{"formula": "HoY2O4I", "sg": "No. 123", "xc": "MACE-MPA-0 (machine-learned potential)", "energy of formation [eV per atom]": -3.3}
{"formula": "YGe2", "sg": "No. 141", "xc": "r2SCAN", "bulk modulus [GPa]": 77}
{"formula": "Pt7Pd", "sg": "No. 225", "case": "under biaxial strain of +2.25% in the (001) plane", "xc": "LDA", "density of states within about 0.2 eV of the Fermi level [states/eV per atom]": 1.935}
{"formula": "C10H8BrN3O2", "sg": "P21/m", "case": "+2% biaxial strain in the (001) plane, other dimensions held", "xc": "vdW-DF-cx", "remark": "doubtful: the k-points may have missed a band edge, or a crossing of bands", "hole mass (harmonic mean over directions) [m_e]": 6.401}
{"formula": "TaRhCoZn", "sg": "No. 216", "case": "under biaxial strain of +3.6% in the (110) plane", "xc": "PBEsol", "density [g/cm³]": 12.21, "mean distance to the nearest neighbour [Å]": 2.543, "shortest distance from Rh to its first shell of neighbours [Å]": 2.572, "longest distance from Rh to its first shell of neighbours [Å]": 2.678, "strain normal to the (110) plane [%]": -4.374}
{"formula": "C12H20CoN2O12", "sg": "No. 12", "case": "under 1 GPa pressure", "xc": "vdW-DF-C09", "net moment [μB per atom]": 0.1}
{"formula": "NiAgGa4", "sg": "No. 123", "case": "-2% uniaxial deformation along [001]", "xc": "r2SCAN", "theoretical band gap [eV]": 0.0}
{"formula": "Co4RhNiAl6", "sg": "Imm2", "case": "-0.5% uniaxial strain along [001]", "xc": "PBEsol", "volume [Å³ per atom]": 12}
{"formula": "Al4GaN4As", "sg": "No. 119", "case": "-1.5% uniaxial deformation along [001]", "xc": "r2SCAN", "refractive index at 193 nm": 2.647, "extinction coefficient at 193 nm": 1.769}
{"formula": "Ni3Bi", "sg": "No. 139", "xc": "RPA@PBEsol", "remark": "doubtful: it includes the strain energy of another functional's geometry", "energy of formation [eV per atom]": 0.1}
{"formula": "SeO2", "sg": "No. 135", "case": "-1.2% uniaxial deformation along [100]", "xc": "r²SCAN+D3(BJ)", "onset of strong absorption (10 per μm) [eV]": 4.388, "reflectance at 589 nm [%]": 13.31, "refractive index at 589 nm": 2.148, "extinction coefficient at 589 nm": 0.000, "refractive index at 193 nm": 1.962, "extinction coefficient at 193 nm": 1.236, "expt.": "unstrained SeO2 (P42/mbc): refractive index = 1.76 (at 589 nm)"}
{"formula": "ZrSiC2", "sg": "No. 156", "case": "+1.5% (0001) biaxial strain, out-of-plane dimension fixed", "xc": "MACE-MPA-0 (machine-learned potential)", "energy relative to the unstrained cell [meV/atom]": 5.645, "mean in-plane stress, positive in tension [GPa]": 4.371}
{"formula": "Ti4Co2CuIn4", "sg": "No. 10", "xc": "r2SCAN", "mean distance from the Cu site to its 10 nearest neighbours [Å]": 2.908}
{"formula": "NbCo3Al2", "sg": "P4/mmm", "xc": "PBEsol", "density of states within about 0.2 eV of the Fermi level [states/eV per atom]": 0.528}
{"formula": "Ta2NbWSe8", "sg": "No. 25", "case": "under biaxial strain of +1.5% in the (010) plane", "xc": "TM", "density of states within about 0.4 eV of the Fermi level [states/eV per atom]": 0.575}
{"formula": "UIr3B2", "sg": "No. 191", "case": "+1.5% uniaxial deformation along [0001], cell otherwise fixed", "xc": "PET-OMat-S (machine-learned potential)", "remark": "without LO-TO splitting", "top optical phonon [cm⁻¹]": 638}
{"formula": "C14H10Cl4FeO2S7", "sg": "No. 2", "case": "under 4 GPa pressure", "xc": "rVV10", "remark": "doubtful: the cell isn't fully relaxed", "volume [Å³ per atom]": 12, "expt.": "C14H10Cl4FeO2S7 (P-1) at ambient pressure: volume = 14.71 Å³/atom (296 K, diffraction)"}
{"formula": "Ni4V2Ge5", "sg": "No. 72", "xc": "HSE12", "density of states within about 0.4 eV of the Fermi level [states/eV per atom]": 0.348}
{"formula": "HfWMn4", "sg": "No. 216", "xc": "RPA@r²SCAN", "energy of formation [eV per atom]": -0.1}
{"formula": "Cs3TeO3F3", "sg": "No. 146", "xc": "r2SCAN", "remark": "doubtful", "hole mass (harmonic mean over directions) [m_e]": 7.465}
{"formula": "Zn2SSe", "sg": "No. 115", "xc": "MACE-MPA-0 (machine-learned potential)", "energy relative to the Cm structure [meV/atom]": -2.35}
{"formula": "Hg4P6N12S", "sg": "No. 217", "xc": "PET-OMat-S (machine-learned potential)", "remark": "without LO-TO splitting", "top optical phonon [cm⁻¹]": 1109}
{"formula": "Au7Co", "sg": "No. 225", "xc": "PBEsol", "remark": "not the ground state", "volume [Å³ per atom]": 16}
{"formula": "Si7C5Ge2", "sg": "No. 160", "case": "under 1 GPa pressure", "xc": "rVV10", "volume [Å³ per atom]": 14}
{"formula": "Mn3Ga", "sg": "No. 25", "case": "under 4 GPa pressure", "xc": "r2SCAN", "volume [Å³ per atom]": 14}
{"formula": "Ba3SrMg4", "sg": "No. 123", "xc": "r2SCAN", "density of states within about 0.2 eV of the Fermi level [states/eV per atom]": 0.822}
{"formula": "ZrNbCoSi2", "sg": "No. 119", "xc": "mBEEF", "energy of formation [eV per atom]": -0.5}
{"formula": "KCO2H", "sg": "No. 63", "xc": "r²SCANh", "remark": "doubtful: the result may owe much to the strain of another method's geometry", "onset of strong absorption (10 per μm) [eV]": 7.038}
{"formula": "wolframite-type NiMoO4", "sg": "P2/c", "case": "-0.8% uniaxial strain along [010]", "xc": "PBEsol", "volume [Å³ per atom]": 10}
{"formula": "Zr2TiSe6", "sg": "No. 162", "xc": "GFN1-xTB (tight binding)", "remark": "doubtful: it relaxed to a cell whose proportions differ from the given one's by over 8%", "lowest optical phonon at the zone centre (negative if imaginary) [cm⁻¹]": 68.00}
{"formula": "Sn2H2Cl4", "sg": "No. 14", "xc": "HSE06+D3(BJ)", "theoretical smallest direct gap [eV]": 4.474, "hole mass (harmonic mean over directions) [m_e]": 1.930}
{"formula": "MoAu3Te4", "sg": "P-43m", "xc": "BLYP", "density of states within about 0.2 eV of the Fermi level [states/eV per atom]": 1.022, "largest spin moment on one atom [μB]": 0.070}